compound; symmetry; system; method; remark; calculated bandgap energy [eV]; experiment
Y2S3; Fddd, No. 70; lattice parameters set to Sc2S3 values; HSE; -; 1.8; unstrained Y2S3 (monoclinic, P21/m): band gap = 2.58 eV
SrCr2O5; P21/m, No. 11; -; HSEsol; -; 2.2; -
Al2TeSe4; C2/m; on the lattice of Ga2TeSe4; HSE06+D3; -; 2.1; -
BaSrZr2O6; Amm2; +2% biaxial strain in the (100) plane; HSE06@PBE; -; 5.2; -
Ba2ZnS3; Pnma; -; mBJ; -; 3.1; band gap = 3.18 eV (powder, optical absorption spectrum)
Mg3NbIr4; Cmmm, No. 65; -; HISS; -; 0.0; -
CuTiO3; Pnma; -; r²SCAN; doubtful: the gap is so narrow that the bands may be crossed or inverted; 0.1; -
SiTe2; Pa-3, No. 205; under uniaxial strain of -0.8% in the [111] direction; HISS; -; 0.0; -
NiAs-type PdTe; -; strained +3.38% in shear between [1-100] and [0001]; r²SCAN; -; 0.0; unstrained PdTe (NiAs type, P63/mmc): band gap = 0 eV (a metal, no gap)
K2CaSnO4; P2/m, No. 10; -; TM; -; 2.0; -
ordered Zn0.5Cd0.5Sn2O3; Pm, No. 6; -; HSE; -; 1.0; -
Cu2HgSiSeS2Te; Cm; -; r2SCAN+D3(BJ)+SOC; -; 0.5; -
ordered Sn0.25Ge0.125Si0.625; Imm2, No. 44; -; AM05; -; 0.0; -
K2NiF4-type Ca2GeO4; I4/mmm, No. 139; -; B1WC; -; 4.8; -
HfZr2PtSe8; P2/m, No. 10; -; Hartree-Fock; -; 6.3; -
TlGaSTe; P3m1; +3% biaxial strain in the (0001) plane; r2SCAN+D3(BJ); -; 0.0; -
Ag4Ru5; I4/mmm, No. 139; -; r²SCAN; -; 0.0; -
Pb2ZnSnTe4; P4/mmm; -; HSE; -; 0.0; -
Cu3CS4; I-42m, No. 121; under uniaxial strain of +0.5% in the [001] direction; HSE; -; 0.0; -
Ni3Cd; Pmm2, No. 25; -; HSE; -; 0.0; -
CsLiTeBr4Cl2; C2, No. 5; -; sX-LDA; -; 3.1; -
La4Bi3Te; P2/c; -0.5% biaxial strain in the (100) plane; HSE; -; 0.0; -
Ag2HgSiS3Te; Cm, No. 8; -; M08-SO; -; 3.0; -
Nb5CuAl4; P4/mmm; -; GGA-PBEsol; -; 0.0; -